[a learned potential, quasi-harmonic to first order, on a structure that the potential relaxed and DFT didn't] tetragonal lanthanum samarium niobium oxide La₂SmNb₃O₁₂ (space group I4₁/amd, #141): average linear thermal expansion coefficient at 300 K (machine-learning potential) = 1.9 ppm/K, average coefficient of linear thermal expansion between 300 and 1000 K from a machine-learned interatomic potential = 2.7 ppm/K, Grüneisen parameter γ at 300 K (MLIP) = 0.34, (∂P/∂T)_V at 300 K from a machine-learned interatomic potential = 0.69 MPa/K, a-axis CTE at 300 K (MLIP) = -1.6 ppm/K, MLIP-predicted axial thermal expansion coefficient αb at 300 K = -1.6 ppm/K
[r2SCAN+rVV10] hexagonal nickel hafnium telluride NiHf₂Te₂ (space group P6₃/mmc, #194): largest atomic magnetic moment = 0.14 Bohr magnetons, volume magnetization μ0M = 0.07 T, abs(P(EF)) = 27 %, energy advantage of parallel spin alignment over the best alternative arrangement = 31 meV per magnetic atom
[DFT (r2SCAN)] BaTiO3 (space group Cmc21): formation energy per atom = -3.38 eV per atom [measured: BaTiO3 (P4mm): formation enthalpy -1660 kJ/mol (298 K, Barin's thermochemical tables)]
[DFT (r2SCAN)] monoclinic bismuth manganese ruthenium oxide Bi₂Mn₂Ru₃O₁₃ (space group Cm, #8): D_calc = 6.72 g/cm3, energy relative to competing phases = 115 meV/atom, cohesive energy per atom = 4.69 eV per atom
[DFT (r2SCAN)] Sr3Mn2Sb2Te2 (space group R3m): formation energy per atom = -1.24 eV per atom
[PBEsol, Reuss's bound at 300 K] rhombohedral lithium magnesium oxide Li₆Mg₄O₇ (space group R-3m, #166): Reuss lower bound on the bulk modulus at T = 300 K from GGA-PBEsol = 104 GPa
[DFT (r2SCAN)] O3-NaTiS2 (space group R-3m): largest atomic magnetic moment = 0.77 Bohr magnetons, volume magnetization μ0M = 0.00 T, abs(P(EF)) = 0.0 %, energy advantage of parallel spin alignment over the best alternative arrangement = -2 meV per magnetic atom
[DFT (PBEsol)] PdAuSn8 (space group C222), compare: mixture: volume calculated with the PBEsol functional = 24.19 Å^3/atom, E_f (PBEsol) = -0.194 eV per atom
[DFT (r2SCAN)] tetragonal ThMnSiO (space group P4/nmm, #129): formation energy per atom = -1.89 eV per atom
[a test of r2SCAN+U's magnetic order (no splitting calculated)] monoclinic CaMnO(AsO₄) (space group C2/c, #15): HSE06 mean altermagnetic band splitting = 0.000 eV
[hybrid DFT (HSE06)] trigonal ordered GaAs₀.₅P₀.₅ (space group P3m1, #156): calculated minimum direct energy gap = 1.61 eV, D_calc = 4.70 g/cm3, energy relative to competing phases = 20 meV/atom [measured: GaAs0.5P0.5 (alloy, F-43m): smallest direct gap 2.04 eV (polycrystal, 1e+17 carriers per cm³, 300 K, electroreflectance)]
[DD-r2SCANH with spin-orbit coupling] monoclinic strontium actinium copper hydride SrAcCuH₆ (space group Cm, #8): calculated band gap = 1.75 eV